Calculated properties

tetragonal HfZrN2 [P4/mmm, no. 123] by r2SCAN (remark: without LO-TO splitting) -> highest zone-center phonon frequency 521 cm⁻¹
tetragonal InGa2P2Sb [I-4m2, no. 119] by r2SCAN (remark: without LO-TO splitting) -> highest zone-center phonon frequency 338 cm⁻¹
ZnSiN2 [P3m1], +1% uniaxial strain along [0001], other dimensions held by PBEsol (remark: without LO-TO splitting) -> highest zone-center phonon frequency 989 cm⁻¹
Zn8S5Se3 [P3m1] by r2SCAN (remark: without LO-TO splitting) -> highest zone-center phonon frequency 337 cm⁻¹
trigonal CdZrCSe [P3m1, no. 156], -1% uniaxial deformation along [0001] by PBE (remark: without LO-TO splitting) -> highest zone-center phonon frequency 733 cm⁻¹
rock-salt AgCl [Fm-3m], +0.8% biaxial strain in the (111) plane by r2SCAN (remark: without LO-TO splitting) -> highest zone-center phonon frequency 123 cm⁻¹ [experiment: unstrained AgCl (Fm-3m): highest zone-centre phonon = 105 cm⁻¹ (290 K, far-infrared reflection)]
trigonal ScInN2 [P3m1, no. 156] by MACE-MPA-0 (machine-learned potential) (remark: without LO-TO splitting) -> highest zone-center phonon frequency 509 cm⁻¹
tetragonal BaTe3 (barium tritelluride) [P-42_1m, no. 113], +1.2% uniaxial deformation along [100] by PBEsol (remark: without LO-TO splitting) -> highest zone-center phonon frequency 145 cm⁻¹